compound; symmetry; system; theory; V/N [Å^3/atom]; lab value
wurtzite CdTe; P63mc; -; PBE+D3; 35.1; CdTe (F-43m): volume = 34.01 Å³/atom (diffraction)
Al2As3Ga3Sb2; I-4m2; at 1.5 GPa; DFT (PBEsol); 25.1; -
BaCu2O4Sr; Amm2; -1.6% uniaxial strain along [100]; MACE-MPA-0 (machine-learned potential); 15.8; -
yttrium orthoaluminate; R32; -; MACE-MPA-0 (machine-learned potential); 11.7; YAlO3 (P63/mmc): volume = 12.34 Å³/atom (diffraction)